Simulation summary

formula & space group & theory & result & experimental value \\
\hline
Al₂Cl₂I₃Br & P1 & r²SCAN+D3(BJ) & mean I–neighbor distance (2 nearest neighbors) 2.716 Å & - \\
L21 TiNi₂In & - & AM05 & formation energy per atom -0.39 eV atom⁻¹ & formation enthalpy -114 kJ/mol (298 K, direct reaction calorimetry) \\